DFT results

Compound; Symmetry; Theory; Calculated band gap [eV]; measured
MgSc2Se4 spinel; -; DD-r²SCANH with spin-orbit coupling; 2.3; band gap 2.3 eV (powder, optical absorption)
calcite-type ZnCO3; -; hybrid DFT (HSE06); 5.9; -
L12 Pt3Zn; Pm-3m, no. 221; r²SCANh; 0.0; -
La3Si2O; P-1, no. 2; hybrid DFT (HSE06); 0.0; -